Calculated properties

| compound | space group | system | functional | remark | result | lab value |
|---|---|---|---|---|---|---|
| spinel tin(IV) nitride | - | - | DFT-PBEsol | - | V/N 13.2 Å³ per atom | - |
| α-NbO2 | I41/a | - | DFT-PBEsol | - | lattice parameter a 13.632 Å; unit-cell parameter c 5.995 Å | a = 13.71, c = 5.985 Å (tetragonal, superstructure cell of rutile type) |
| half-Heusler ZrCoSb | - | - | HSE06+D3 | - | rigidity modulus μ of the isotropic aggregate 102 GPa; orientation-averaged Young's modulus 254 GPa; isotropic Poisson's ratio 0.252; stiffness matrix element C11 344 GPa; stiffness matrix element C12 84.0 GPa; stiffness matrix element C13 84.0 GPa | Young's modulus 207 GPa (half-Heusler, polycrystal, PEM) |
| skutterudite cobalt triarsenide | - | - | r²SCAN+D4 | - | rigidity modulus μ of the isotropic aggregate 99.2 GPa; orientation-averaged Young's modulus 237 GPa; isotropic Poisson's ratio 0.192; stiffness matrix element C11 279 GPa; stiffness matrix element C12 52.5 GPa; stiffness matrix element C13 52.5 GPa | - |
| BaLa2In2Se7 | Pbam | - | PBE0 | - | V/N 27.9 Å³ per atom | - |
| Ba2InSbSe5 | Cmc21 | at the r2SCAN+rVV10 geometry | r²SCAN+rVV10 with independent particles and HSE06's gap, where absorption reaches 1 per μm | by direct transitions alone, 0.73 eV above the indirect gap | calculated optical gap 2.21 eV | band gap 1.92 eV (powder) |
| Eu3In2P4 | Pnnm | - | PBE+D3 | - | μ_spin(Eu) 6.72 Bohr magnetons | - |
| delafossite CuAlO2 | R-3m | - | DFT-HSE06 | - | lattice parameter a 2.855 Å; unit-cell parameter c 16.933 Å | a = 2.86, c = 16.95 Å (delafossite) |
| Ru3Sn7 | Im-3m | - | B3LYP | - | formation energy per atom -0.09 eV/atom | - |
| wakefieldite-(Nd) (neodymium orthovanadate) | - | - | revPBE | - | ω_max(Γ) with LO-TO splitting 901 cm-1 | - |
| dirhenium heptoxide (Re2O7) | P212121 | - | PBE+D3 | D3 may have made this false | calculated bandgap 2.86 eV | - |
| Co2VGa | Fm-3m | - | BLYP | - | formation energy per atom -0.22 eV/atom | formation enthalpy -113 kJ/mol (at 298 K, by direct synthesis calorimetry) |
| Zn2MoO4(SeO3) | P21 | - | RPBE | it relaxed far from the starting structure | lattice parameter a 5.455 Å; unit-cell edge length b 9.579 Å; unit-cell parameter c 7.977 Å; β angle 86.24 deg | - |
| triclinic CuWO4 | P-1 | - | revTPSS | - | formation energy per atom -1.52 eV/atom | formation enthalpy -1105 kJ/mol (298 K) |
| rock-salt holmium mononitride | - | with r2SCAN cell and atomic positions | DD-r²SCANH | 4f levels left out | calculated bandgap 0.92 eV | HoN (Fm-3m): smallest direct gap 1.48 eV (film, optical spectroscopy) |
| tetragonal CsAuCl3 perovskite | - | at the r2SCAN+rVV10 geometry | evGW0 | - | calculated bandgap 1.31 eV | - |
| zinc-blende GaAs | F-43m | - | BEEF-vdW | - | B0 56 GPa | bulk modulus 76.9 GPa (extrapolated to 0 K) |
| rock-salt VN | Fm-3m | - | PBE+D3 | - | lattice parameter a 4.078 Å | a = 4.14 Å (cF8) |
| rock-salt rubidium iodide | - | - | r²SCAN0 | - | stiffness matrix element C33 27.7 GPa; stiffness matrix element C44 3.1 GPa; stiffness matrix element C66 3.1 GPa | C44 2.81 GPa (single crystal, 240 K) |
| Zn2In2S5 | R3m | at the r2SCAN+rVV10 geometry | LC-ωPBE | - | calculated bandgap 5.32 eV | band gap 2.5 eV (IIIa, 300 K, direct, E perpendicular to c, reflection) |
| BaHgS2 | Pmc21 | - | BEEF-vdW | - | calculated bandgap 1.24 eV | - |
| titanic chloride (TiCl4) | P21/c | - | r²SCANh | - | lattice parameter a 9.924 Å; unit-cell edge length b 6.635 Å; unit-cell parameter c 9.946 Å; β angle 102.04 deg | - |
| o-Fe7C3 | Pnma | - | B3LYP | it relaxed far from the starting structure; in its own antiferromagnetic order | net spin moment 0.00 μ_B/atom | - |
| ferrite (elemental iron) | - | - | MS2 | - | V/N 10.8 Å³ per atom | volume 11.73 Å³/atom (diffraction) |